formula; symmetry; case; theory; remark; cell volume per atom [A^3/atom]; observed
CoRu₂; No. 63; -; HSE03; -; 12.3; -
Ag₂HgSiSe₃Te; No. 8; -; HSE06 hybrid DFT; -; 27.3; -
C₁₀H₄I₂N₄S₄; No. 14; -; rVV10; -; 16.1; -
UNi₂Al₃; No. 191; -; HISS; "not the ground state; doubtful"; 15.9; -
BaRhO₃; No. 194; -; MACE-MPA-0 (machine-learned potential); -; 15.0; -
TeO3; R-3c; -2.4% uniaxial strain along [0001]; SG4; -; 11.7; unstrained TeO3 (R-3c): volume = 11.35 Å³/atom (diffraction)
InGaPAs; No. 8; -; r2SCAN meta-GGA; -; 24.2; -
SrHOCl; No. 12; -; r2SCAN meta-GGA; -; 18.7; -
In2Al2PAs3; Cmmm; at 8 GPa; r2SCAN meta-GGA; -; 18.7; -
In₂SeS; No. 160; -; PET-OMat-S+D3(BJ) (machine-learned potential); -; 27.8; -
Cd₂HgZnS₄; No. 6; -; GGA-PBEsol; -; 23.5; -
L10 CoPt; -; -; EAM (force field); -; 12.9; volume = 13.34 Å³/atom (diffraction)